r²SCAN predicts that PbCd4HfO8 (lead cadmium hafnium oxide) (space group P2/m, monoclinic) has a cell volume per atom of 13 A^3/atom.
r²SCAN gives GdTa2BeB5 (gadolinium tantalum beryllium boride) (space group P6_3/mmc, hexagonal) a cell volume per atom of 10 A^3/atom.
r²SCAN+rVV10 gives Sr2ZnSb2 (strontium zinc antimonide) (space group Ibam, orthorhombic) a cell volume per atom of 31 A^3/atom.
r²SCAN+rVV10 gives KTlCl4 (space group I41/a) a cell volume per atom of 29 A^3/atom. As measured, it has a volume of 30.33 Å³/atom (diffraction).
r²SCAN gives Sb2O5 (space group C2/c) a cell volume per atom of 14 A^3/atom.
r²SCAN+U+rVV10 predicts that ZnMnCl4 (space group I-4) has a cell volume per atom of 25 A^3/atom.
GGA-PBE gives EuRe4B4 (europium rhenium boride) (space group P4_2/n, tetragonal) a cell volume per atom of 13 A^3/atom.
r²SCAN predicts that Li3Co2Si2 (lithium cobalt silicide) (space group R-3m, rhombohedral) has a cell volume per atom of 12 A^3/atom.
r²SCAN+rVV10 predicts that NaCoF3 (space group Pnma) has a cell volume per atom of 11 A^3/atom. In experiments on NaCoF3 (Pnma), the volume is 11.83 Å³/atom (293 K, diffraction).
r²SCAN predicts that LaNi2Si2N (space group I4/mmm, tetragonal) has a cell volume per atom of 14 A^3/atom.
r²SCAN+U predicts that NiTcF6 (nickel technetium fluoride) (space group P-31c, trigonal) has a cell volume per atom of 12 A^3/atom.
HSE predicts that LiYO2 (lithium yttrium oxide) (space group R-3m, rhombohedral) has a cell volume per atom of 12 A^3/atom. When LiYO2 (P21/c) is measured, the volume is 12.87 Å³/atom (diffraction).
r²SCAN+U gives CsFeO2 (cesium iron oxide) (space group P4_12_12, tetragonal) a cell volume per atom of 19 A^3/atom.
r²SCAN+rVV10 gives Mg(OH)2 (space group Pna2_1, orthorhombic) a cell volume per atom of 8 A^3/atom. Experimentally, Mg(OH)2 (P-3m1) has a volume of 8.20 Å³/atom (diffraction).
r²SCAN+U+rVV10 predicts that Cs2TiCl6 (cesium titanium chloride) (space group Fm-3m, cubic) has a cell volume per atom of 29 A^3/atom. In experiments on Cs2TiCl6 (Fm-3m), the volume is 29.64 Å³/atom (diffraction).
r²SCAN+rVV10 gives ordered Hf0.5Zr0.5OS (space group R3m, rhombohedral) a cell volume per atom of 17 A^3/atom.
r²SCAN predicts that CaYB8 (space group Cmmm) has a cell volume per atom of 10 A^3/atom.
r²SCAN gives LiSr2ScSi2 (lithium strontium scandium silicide) (space group Pmc2_1, orthorhombic) a cell volume per atom of 26 A^3/atom.
r²SCAN predicts that Cs2RbHgF5 (cesium rubidium mercury fluoride) (space group Pmm2, orthorhombic) has a cell volume per atom of 23 A^3/atom.
r²SCAN+rVV10 predicts that CsGeBrCl2 (space group Cm) has a cell volume per atom of 32 A^3/atom.
DFT-LDA predicts that rock-salt NaF (space group Fm-3m, cubic) has a cell volume per atom of 11 A^3/atom. Experimentally, NaF (Fm-3m) has a volume of 12.49 Å³/atom (341 K, diffraction).
r²SCAN+D4 gives N2S5O7 (space group P1, triclinic) (without spin polarization) a cell volume per atom of 17 A^3/atom.
r²SCAN predicts that Pt2B (platinum boride) (space group P6_3/mmc, hexagonal) has a cell volume per atom of 13 A^3/atom.
r²SCAN+U predicts that Na2FeRhO4 (sodium iron rhodium oxide) (space group R-3m, rhombohedral) has a cell volume per atom of 11 A^3/atom.
r²SCAN gives CsSr2TcO6 (cesium strontium technetium oxide) (space group I-4, tetragonal) a cell volume per atom of 16 A^3/atom.
r²SCAN gives CeHgF6 (space group P21/m) (no spin) a cell volume per atom of 13 A^3/atom.
r²SCAN predicts that the Y-Fe-Ni compound Y2FeNi6 (space group R-3m, rhombohedral) has a cell volume per atom of 14 A^3/atom.
r²SCAN+U+rVV10 predicts that MnVBr6 (manganese vanadium bromide) (space group R-3, rhombohedral) has a cell volume per atom of 26 A^3/atom.
r²SCAN gives Na2SnO2 (sodium tin oxide) (space group P2_12_12_1, orthorhombic) a cell volume per atom of 16 A^3/atom.
r²SCAN+rVV10 predicts that TeSe2 (space group P-3m1, trigonal) has a cell volume per atom of 27 A^3/atom.
r²SCAN+rVV10 predicts that K2PdCl4 (space group I4/mmm) has a cell volume per atom of 28 A^3/atom. Measurements on K2PdCl4 (P4/mmm) find a volume of 28.77 Å³/atom (diffraction).
r²SCAN predicts that Mg2CoO3 (magnesium cobalt oxide) (space group Immm, orthorhombic) has a cell volume per atom of 9 A^3/atom.